Calculated properties

trigonal ordered Ga0.5Al0.5N (P3m1, No. 156), (11-20) face, film thickness 4.7 Å; HSE06@PBE; calculated E_gap: 2.85 eV
antifluorite dimagnesium stannide (Fm-3m, No. 225), (111) face, film thickness 7.8 Å; PBE+D3(BJ) (remark: doubtful: the cell isn't fully relaxed); calculated E_gap: 0.43 eV [observed: bulk Mg2Sn (Fm-3m): band gap 0.36 eV]
hexagonal hafnium(IV) selenide (HfSe2) (P63/mmc, No. 194), 2D sheet, layer count 2; PBE+D3(BJ); calculated E_gap: 0.51 eV [observed: bulk HfSe2 (phase not stated): band gap 1.13 eV (single crystal, 298 K, indirect, E perpendicular to c, optical transmission)]
monoclinic Sc5InN6 (C2/m, No. 12); HSE03; calculated E_gap: 1.38 eV
C49 zirconium disilicide, (110) face, film thickness 7.1 Å; DFT (PBE); calculated E_gap: 0.00 eV [observed: bulk ZrSi2 (Cmcm): band gap 0 eV (metallic, no gap)]
rhombohedral ordered Zr0.5Ti0.5N (R-3m, No. 166), (11-20) face, film thickness 9.4 Å; DFT (PBE); calculated E_gap: 0.00 eV
wurtzite beryllium selenide (P63mc, No. 186), (11-20) face, film thickness 7.3 Å; HSE03; calculated E_gap: 3.94 eV [observed: bulk BeSe (adamantine, F-43m): band gap 4.3 eV (300 K)]
magnesium monoxide (MgO), thin (110)-oriented layer, ≈7 Å thick, Mg → Ni substitution at the outermost Mg sites; DFT (PBE); calculated E_gap: 0.00 eV
monoclinic Pt2Pd3 (C2/m, No. 12), (100) face, film thickness 4.0 Å; WC; calculated E_gap: 0.00 eV
ottemannite ditin trisulfide, (010) face, film thickness 3.8 Å; DFT (PBE); calculated E_gap: 2.19 eV [observed: bulk Sn2S3 (Pnma): band gap 1.1 eV (single crystal, 300 K, indirect, XPS and IPES)]
W2MoReS8 (Pmm2); PBE+D3(BJ); calculated E_gap: 0.00 eV
monoclinic MoReS2Se2 (Cm, No. 8); vdW-DF-cx; calculated E_gap: 0.00 eV
tetragonal CdZn2S2Se (I-4m2, No. 119), (100) face, film thickness 7.9 Å; PBEsol+D3(BJ); calculated E_gap: 1.78 eV
CdAs, thin (010)-oriented layer, around 8 Å in thickness; HSE06 hybrid DFT; calculated E_gap: 1.27 eV
rhombohedral cesium dichloroiodate (CsICl2) (R-3m, No. 166); HSE06@PBE; calculated E_gap: 3.30 eV
Al5P2As3 (Imm2), (100) surface, 4.0 Å film; PBE+D4; calculated E_gap: 2.11 eV
cubic strontium titanium oxide; HSE06 hybrid DFT; calculated E_gap: 3.19 eV [observed: band gap 3.2 eV (bulk)]
monoclinic W4TeS3Se4 (Pm, No. 6); HSE06@PBE; calculated E_gap: 1.36 eV
rhombohedral Sb2SeTe2 (R3m, No. 160), 2D sheet, thickness 1 layer; HSE06 hybrid DFT; calculated E_gap: 1.14 eV [observed: bulk Sb2SeTe2 (R-3m): band gap 0.34 eV (296 K, optical transmission)]
cubic cadmium monoxide (CdO) (Fm-3m, No. 225), (110) face, film thickness 6.7 Å; HSE06 hybrid DFT; calculated E_gap: 0.65 eV [observed: bulk CdO (Fm-3m): band gap 0.8 eV]
tetragonal ordered Zr0.5Ti0.5S (P4mm, No. 99), (110) face, film thickness 7.4 Å; DFT-LDA; calculated E_gap: 0.00 eV
orthorhombic Nb8C3N3 (C222, No. 21); DFT-LDA; calculated E_gap: 0.00 eV
WZ indium monophosphide; revPBE; calculated E_gap: 0.61 eV [observed: InP (P63mc): band gap 1.42 eV (nanostructure, 300 K, photoluminescence)]
tetragonal tin difluoride; DFT (PBE); calculated E_gap: 3.18 eV